| formula | symmetry | system | theory | remark | result | measured |
|---|---|---|---|---|---|---|
| H4MnO2Br2 | No. 12 | +2% uniaxial strain along [010] | hybrid DFT (HSE06) | not the ground state | largest spin moment on one atom 4.586 μB | - |
| HfTa4C5 (tetratantalum hafnium pentacarbide) | No. 12 | - | DFT (PBEsol) | - | calculated band gap 0.00 eV | - |
| fluorite-type CoSi2 | Fm-3m | +2% biaxial strain in the (001) plane | PW91 | - | lowest optical phonon at the zone centre (negative if imaginary) 293.0 cm⁻¹ | - |
| InGa3O6 | R3 | +3% biaxial strain in the (0001) plane | HSE06@PBE | - | calculated band gap 3.50 eV | In0.5Ga1.5O3 (alloy, monoclinic beta-Ga2O3 type (dominant), C2/m): band gap 4.55 eV (film) |
| GeHfO3 | No. 221 | - | hybrid DFT (HSE06) | - | calculated band gap 2.65 eV | - |
| La2YAl3O9 | No. 123 | - | DFT (PBE) | - | bulk modulus 194 GPa | - |
| NaMnP | No. 129 | - | hybrid DFT (HSE06) | - | largest spin moment on one atom 2.600 μB | ordered moment 3.63 μB (for Mn, at 15 K, by neutron diffraction) |
| ordered Ge0.25Si0.75 | No. 156 | - | GFN1-xTB (tight binding) | - | elastic constant C44 31.95 GPa; Poisson's ratio (Hill average) 0.283; Vickers hardness (empirical estimate) 6.207 GPa; longitudinal speed of sound in a polycrystal 6.856 km/s; transverse speed of sound in a polycrystal 3.773 km/s; elastic Debye temperature 443.1 K | - |
| Mg3Se2S | No. 36 | +1% biaxial strain in the (010) plane | DFT (PBEsol) | - | lattice constant a 12.60 Å; lattice constant b 7.112 Å; lattice constant c 6.720 Å; density 2.901 g/cm³; mean distance to the nearest neighbour 2.493 Å; shortest distance from S to its first shell of neighbours 2.453 Å | - |
| Be3ZnO4 | No. 121 | +1.5% biaxial strain in the (001) plane, other dimensions held | DFT (PBEsol) | - | static dielectric constant 8.6 | - |
| ZnSiO3 | Ibam | started as C2/c | DFT (PBEsol) | - | calculated band gap 3.36 eV | - |
| GdPt4In | F-43m | +1.5% biaxial strain in the (001) plane | rSCAN | - | calculated band gap 0.00 eV | - |
| GeScInSe4 | I-4m2 | - | DFT (r2SCAN) | - | density of states within about 0.2 eV of the Fermi level 0.163 states/eV per atom | - |
| rhombohedral germanium(II) telluride | - | at 6 GPa | DFT (PBEsol) | - | calculated band gap 0.00 eV | GeTe (R3m) at ambient pressure: optical gap 0.8 eV (crystalline, approximate absorption edge, probably Burstein-shifted above the true gap) |
| ordered W0.5Mo0.5S2 | - | ultrathin sheet, +0.75% uniaxial strain along a shortest lattice vector | DFT (PBE) | doubtful | hole mass (harmonic mean over directions) 2.787 m_e | - |
| alpha-tungstia | No. 129 | -2% biaxial strain in the (001) plane | DFT (PBEsol) | - | mean in-plane stress, positive in tension -9.070 GPa | - |
| Mo6AlSi | No. 200 | - | DFT (r2SCAN) | doubtful: it includes the strain energy of another functional's geometry | formation energy -0.30 eV per atom | - |
| Zr2GeSiO8 | No. 115 | -1.5% biaxial strain in the (100) plane | DFT-LDA | - | calculated smallest direct gap 4.961 eV | - |
| B6N5P | No. 8 | - | TPSS | doubtful: it includes the strain energy of another functional's geometry | formation energy -0.82 eV per atom | - |
| K6MnCl8 | No. 225 | - | DFT (PBE) | - | volume 32.5 Å³ per atom | - |
| ordered VS0.5Se1.5 | No. 156 | - | DFT (PBE) | - | magnetic moment 0.28 μB per atom | - |
| Sn (elemental tin) | No. 139 | - | RPBE+SOC | - | volume 40.3 Å³ per atom | Sn (I41/amd): volume 27.06 Å³/atom (298 K, diffraction) |
| AgCu5Sn6 | No. 164 | - | AM05 | - | density of states within about 0.4 eV of the Fermi level 0.325 states/eV per atom | - |
| ordered Ge0.75Si0.25 | No. 12 | -2% biaxial strain in the (001) plane | Tersoff (force field) | - | energy relative to the unstrained cell 9.964 meV/atom; mean in-plane stress, positive in tension -3.727 GPa | - |